barium yttrium silver selenide (BaYAgSe3) (Cmcm), -2% equibiaxial strain in (001); PBEsol; theoretical minimum direct energy gap: 1.432 eV
Ni-Ag compound Ni2Ag3 (I4/mmm); HSE06 (remark: doubtful: the cell isn't fully relaxed); ΔEf: 0.07 eV/atom
Pb2H7NS (Cc); evGW0@r²SCAN; theoretical E_gap: 2.73 eV
Co-Ag-Fe compound Co4AgFe (Pmm2); MACE-MPA-0 (machine-learned potential) (remark: without LO-TO splitting); highest-frequency Γ mode without LO–TO splitting: 221 cm-1
BiO7SbSi2 (C2); QSGW; theoretical E_gap: 4.62 eV
Mg3WN4 (C2/m), -0.5% biaxial strain in the (001) plane; mTASK; hole eff. mass (directional harmonic avg.): 0.804 m₀
V-Ni compound V7Ni (Im-3m); MEAM (force field) (remark: without LO-TO splitting); highest-frequency Γ mode without LO–TO splitting: 329 cm-1
C26H20N2O4Se4 (C2/c); r²SCAN+D3(BJ); ΔEf: -0.12 eV/atom
rutile SnO2 (P42/mnm), -1.5% biaxial strain in the (100) plane; MACE-MPA-0 (machine-learned potential); cell volume per atom: 12.4 Å³/atom; vs observed: unstrained SnO2 (P42/mnm): volume 11.92 Å³/atom (diffraction)
AsBa2Br (R-3m); PBEsol (remark: without LO-TO splitting); highest-frequency Γ mode without LO–TO splitting: 141 cm-1
CdNiOS (P4/nmm); BLYP; DOS near EF (about ±0.2 eV): 0.582 states/eV per atom
diiron silicide (P-62m); PBEsol; unit-cell parameter a: 6.382 Å; c: 2.847 Å; density ρ: 6.933 g/cm3; mean nearest-neighbour (NN) spacing: 2.343 Å; distance from iron to the closest atom in its first coordination shell: 2.278 Å; longest Fe–X distance (X = first-shell neighbor): 2.847 Å; vs observed: Fe2Si (phase not stated): density 7 g/cm³